W2MoS3O6 [Cmmm] was studied in PET-MAD-S 1.6 (machine-learned potential), where its G_Hill equals 76.84 GPa, its E_VRH equals 191.2 GPa and its highest zone-center phonon frequency of the computed cell equals 804.8 cm⁻¹.
SnSi7C8 [Cm] was studied in GFN1-xTB (tight binding), where its G_Hill equals 125.2 GPa, its E_VRH equals 310.2 GPa, its polycrystalline Poisson's ratio ν (Hill average) equals 0.239 and its empirical-model Hv equals 18.90 GPa.
PtAu2Cu9 [P-3m1] was studied in PET-MAD-S 1.6 (machine-learned potential), where its G_Hill equals 59.38 GPa, its E_VRH equals 155.7 GPa, its elastic stiffness constant C11 equals 231.6 GPa, its elastic stiffness constant C12 equals 98.04 GPa, its elastic stiffness constant C13 equals 83.20 GPa and its elastic stiffness constant C33 equals 246.4 GPa.
Within PBE, Zn3CdS4 [P-43m] is found to have a G_Hill of 28.08 GPa, an E_VRH of 73.69 GPa, a formation energy referenced to the F-43m phases of ZnS and CdS of 15.38 meV atom⁻¹, a polycrystalline Poisson's ratio ν (Hill average) of 0.312, an isotropic aggregate VP of 4.946 km/s and a polycrystalline shear wave velocity of 2.584 km/s.
NiHfO3 [R-3] was studied in PBE, where its G_Hill equals 65.20 GPa, its E_VRH equals 172.2 GPa, its elastic stiffness constant C11 equals 272.4 GPa, its elastic stiffness constant C12 equals 156.0 GPa, its elastic stiffness constant C13 equals 97.69 GPa and its elastic stiffness constant C33 equals 218.9 GPa.
Within SevenNet-l3i5 (machine-learned potential), InGaS3 [R32] is found to have a G_Hill of 18.11 GPa, an E_VRH of 50.39 GPa, an elastic stiffness constant C11 of 120.1 GPa, an elastic stiffness constant C12 of 77.09 GPa, an elastic stiffness constant C13 of 46.86 GPa and an elastic stiffness constant C33 of 115.6 GPa.
Within PET-OMat-S (machine-learned potential), OsRuP4 [P2_1/c] is found to have a G_Hill of 130.6 GPa, an E_VRH of 320.6 GPa, a highest zone-center phonon frequency of the computed cell of 525.1 cm⁻¹, a formation energy referenced to the Pnnm phases of RuP2 and OsP2 of -1.196 meV atom⁻¹, a polycrystalline Poisson's ratio ν (Hill average) of 0.227 and an isotropic aggregate VP of 6.918 km/s.
Within PET-MAD-S 1.6 (machine-learned potential), Ca2AgZn [Amm2] is found to have a G_Hill of 15.77 GPa, an E_VRH of 41.22 GPa, a polycrystalline Poisson's ratio ν (Hill average) of 0.307, an isotropic aggregate VP of 3.782 km/s, a polycrystalline shear wave velocity of 1.996 km/s and a θD from elastic constants of 222.6 K.
Within PET-OMat-S (machine-learned potential), MgMn6Al2GaAs3 [P-6m2] is found to have a G_Hill of 70.29 GPa, an E_VRH of 174.4 GPa, an elastic stiffness constant C11 of 243.5 GPa, an elastic stiffness constant C12 of 91.28 GPa, an elastic stiffness constant C13 of 32.01 GPa and an elastic stiffness constant C33 of 222.2 GPa.
Within PBE, chalcopyrite cadmium germanium arsenide is found to have a G_Hill of 26.88 GPa, an E_VRH of 68.97 GPa, an elastic stiffness constant C11 of 79.92 GPa, an elastic stiffness constant C12 of 40.35 GPa, an elastic stiffness constant C13 of 41.31 GPa and an elastic stiffness constant C33 of 71.41 GPa. Experiment gives it a shear modulus of 29.5 GPa, a Young's modulus of 76.2 GPa, a C11 of 94.5 GPa (chalcopyrite, single crystal, 290 K, ultrasonic wave velocity), a C12 of 60.5 GPa (single crystal), a C13 of 59.7 GPa (tetragonal, single crystal, 298 K) and a C33 of 83.4 GPa (chalcopyrite, single crystal, 290 K, ultrasonic wave velocity).
Within SevenNet-0 (machine-learned potential), Fe2PtNi9 [Cmmm] is found to have a G_Hill of 58.43 GPa, an E_VRH of 160.7 GPa, a highest zone-center phonon frequency of the computed cell of 272.5 cm⁻¹, a polycrystalline Poisson's ratio ν (Hill average) of 0.375, an isotropic aggregate VP of 5.361 km/s and a polycrystalline shear wave velocity of 2.394 km/s.
In2PAs [I-42d] was studied in PBEsol, where its G_Hill equals 29.81 GPa, its E_VRH equals 77.13 GPa, its elastic stiffness constant C11 equals 88.13 GPa, its elastic stiffness constant C12 equals 49.26 GPa, its elastic stiffness constant C13 equals 49.42 GPa and its elastic stiffness constant C33 equals 88.05 GPa.
Bi6Sb2AsPO8Cl2 [P1] was studied in MACE-MPA-0 (machine-learned potential), where its G_Hill equals 15.97 GPa, its E_VRH equals 39.61 GPa, its highest zone-center phonon frequency of the computed cell equals 550.5 cm⁻¹ and its formation energy referenced to the Cm phases of Bi3SbPO4Cl and Bi3SbAsO4Cl equals -3.695 meV atom⁻¹.
Within EAM (force field), Ta2MoCo [Fm-3m] is found to have a G_Hill of 50.15 GPa, an E_VRH of 137.2 GPa, an elastic stiffness constant C11 of 202.7 GPa, an elastic stiffness constant C12 of 158.4 GPa, an elastic stiffness constant C44 of 85.79 GPa and a polycrystalline Poisson's ratio ν (Hill average) of 0.368.
Ga7P4Sb3 [R3] was studied in PET-OMAD-S (machine-learned potential), where its G_Hill equals 37.19 GPa, its E_VRH equals 93.54 GPa, its elastic stiffness constant C11 equals 120.5 GPa, its elastic stiffness constant C12 equals 39.12 GPa, its elastic stiffness constant C13 equals 32.22 GPa and its elastic stiffness constant C33 equals 130.2 GPa.
Within MACE-MPA-0 (machine-learned potential), LaCeO2Te [I4mm] is found to have a G_Hill of 39.50 GPa, an E_VRH of 98.20 GPa, an elastic stiffness constant C11 of 135.6 GPa, an elastic stiffness constant C12 of 30.55 GPa, an elastic stiffness constant C13 of 34.59 GPa and an elastic stiffness constant C33 of 105.4 GPa.
Sr4MgZnN4 [Cmmm] was studied in SevenNet-l3i5 (machine-learned potential), where its G_Hill equals 29.64 GPa, its E_VRH equals 75.98 GPa, its highest zone-center phonon frequency of the computed cell equals 723.2 cm⁻¹, its formation energy referenced to the I4/mmm phases of Sr2ZnN2 and Sr2MgN2 equals 6.972 meV atom⁻¹, its polycrystalline Poisson's ratio ν (Hill average) equals 0.282 and its isotropic aggregate VP equals 4.861 km/s.
Within GFN1-xTB (tight binding), zinc-blende SiGe is found to have a G_Hill of 38.82 GPa, an E_VRH of 99.57 GPa, an elastic stiffness constant C11 of 114.0 GPa, an elastic stiffness constant C12 of 57.40 GPa, an elastic stiffness constant C44 of 47.97 GPa and a polycrystalline Poisson's ratio ν (Hill average) of 0.282.
CdHg2STe2 [P3m1] was studied in PET-MAD-S 1.6 (machine-learned potential), where its G_Hill equals 12.10 GPa, its E_VRH equals 33.18 GPa, its elastic stiffness constant C11 equals 62.43 GPa, its elastic stiffness constant C12 equals 33.07 GPa, its elastic stiffness constant C13 equals 31.11 GPa and its elastic stiffness constant C33 equals 70.88 GPa.
Within MACE-MPA-0 (machine-learned potential), GdYAl2O6 [R32] is found to have a G_Hill of 104.3 GPa, an E_VRH of 265.0 GPa, a highest zone-center phonon frequency of the computed cell of 744.8 cm⁻¹ and a formation energy referenced to the R-3c phases of YAlO3 and GdAlO3 of 0.047 meV atom⁻¹.
Within MACE-MPA-0 (machine-learned potential), PtIr2PdGe2Si2 [Pm] is found to have a G_Hill of 67.91 GPa, an E_VRH of 180.3 GPa, a highest zone-center phonon frequency of the computed cell of 356.7 cm⁻¹, a formation energy referenced to the Pm phases of PtPd3Ge2Si2 and PtIr3Ge2Si2 of -7.268 meV atom⁻¹, a polycrystalline Poisson's ratio ν (Hill average) of 0.327 and an isotropic aggregate VP of 4.716 km/s.
Within PET-OMAD-S (machine-learned potential), Al6P2SbAs3 [Cm] is found to have a G_Hill of 35.45 GPa, an E_VRH of 90.70 GPa, a highest zone-center phonon frequency of the computed cell of 412.0 cm⁻¹, a formation energy referenced to the Cm phases of Al3PAs2 and Al3PSb2 of 11.03 meV atom⁻¹, a polycrystalline Poisson's ratio ν (Hill average) of 0.279 and an empirical-model Hv of 5.353 GPa.
Ti2AgCu [P4mm] was studied in PET-OMAD-S (machine-learned potential), where its G_Hill equals 56.58 GPa, its E_VRH equals 147.9 GPa, its elastic stiffness constant C11 equals 167.6 GPa, its elastic stiffness constant C12 equals 123.4 GPa, its elastic stiffness constant C13 equals 99.20 GPa and its elastic stiffness constant C33 equals 172.6 GPa.
Within SevenNet-l3i5 (machine-learned potential), Sn2Ge2S5Se3 [Cm] is found to have a G_Hill of 19.11 GPa, an E_VRH of 48.67 GPa, a highest zone-center phonon frequency of the computed cell of 301.2 cm⁻¹ and a formation energy referenced to the Cm phases of Sn4S5Se3 and Ge4S5Se3 of 8.351 meV atom⁻¹.
Within Stillinger-Weber (force field), Cd2Zn2Te3Se [R3m] is found to have a G_Hill of 21.84 GPa, an E_VRH of 57.25 GPa, an elastic stiffness constant C11 of 80.61 GPa, an elastic stiffness constant C12 of 36.29 GPa, an elastic stiffness constant C13 of 33.37 GPa and an elastic stiffness constant C33 of 86.39 GPa.
Within MACE-MPA-0 (machine-learned potential), HfZrV2S8 [P1] is found to have a G_Hill of 30.96 GPa, an E_VRH of 83.18 GPa, a highest zone-center phonon frequency of the computed cell of 326.5 cm⁻¹, a formation energy referenced to the Pc phases of HfVS4 and ZrVS4 of 0.252 meV atom⁻¹, a polycrystalline Poisson's ratio ν (Hill average) of 0.343 and an isotropic aggregate VP of 5.197 km/s.
Co3NiSi2 [P21/m] was studied in PET-OMat-S (machine-learned potential), where its G_Hill equals 99.02 GPa, its E_VRH equals 256.9 GPa, its polycrystalline Poisson's ratio ν (Hill average) equals 0.297, its isotropic aggregate VP equals 6.744 km/s, its polycrystalline shear wave velocity equals 3.624 km/s and its θD from elastic constants equals 546.6 K.
Ga2AlSb2As [Cm] was studied in PET-OMAD-S (machine-learned potential), where its G_Hill equals 29.89 GPa, its E_VRH equals 75.69 GPa, its highest zone-center phonon frequency of the computed cell equals 327.9 cm⁻¹ and its formation energy referenced to the Cm phases of Ga2AlSb3 and Ga2AlAs3 equals 12.43 meV atom⁻¹.
Within SevenNet-0 (machine-learned potential), hafnium orthosilicate [I4_1/amd] is found to have a G_Hill of 98.83 GPa, an E_VRH of 256.6 GPa, an elastic stiffness constant C11 of 386.9 GPa, an elastic stiffness constant C12 of 74.15 GPa, an elastic stiffness constant C13 of 138.3 GPa and an elastic stiffness constant C33 of 451.3 GPa. As measured, HfSiO4 (I41/amd) has a Young's modulus of 297 GPa (powder, nanoindentation).
Within PET-OMAD-S+D3(BJ) (machine-learned potential), In4Se3S [Cm] is found to have a G_Hill of 18.56 GPa and an E_VRH of 47.22 GPa.
gallium(III) arsenide was studied in LDA, where its G_Hill equals 45.97 GPa, its E_VRH equals 114.1 GPa, its elastic stiffness constant C11 equals 116.5 GPa, its elastic stiffness constant C12 equals 52.03 GPa, its elastic stiffness constant C44 equals 58.29 GPa and its polycrystalline Poisson's ratio ν (Hill average) equals 0.241. In experiments on it, the shear modulus is 47 GPa (polycrystal, 298 K), the Young's modulus is 124 GPa, the C11 is 118.8 GPa (single crystal, 298 K, adiabatic), the C12 is 56.6 GPa (298 K), the C44 is 59.5 GPa (cubic) and the Poisson's ratio is 0.23.
CdZnO2 [Cmmm] was studied in r2SCAN, where its G_Hill equals 20.19 GPa, its E_VRH equals 57.23 GPa, its polycrystalline Poisson's ratio ν (Hill average) equals 0.418, its isotropic aggregate VP equals 4.881 km/s, its polycrystalline shear wave velocity equals 1.836 km/s and its θD from elastic constants equals 254.1 K.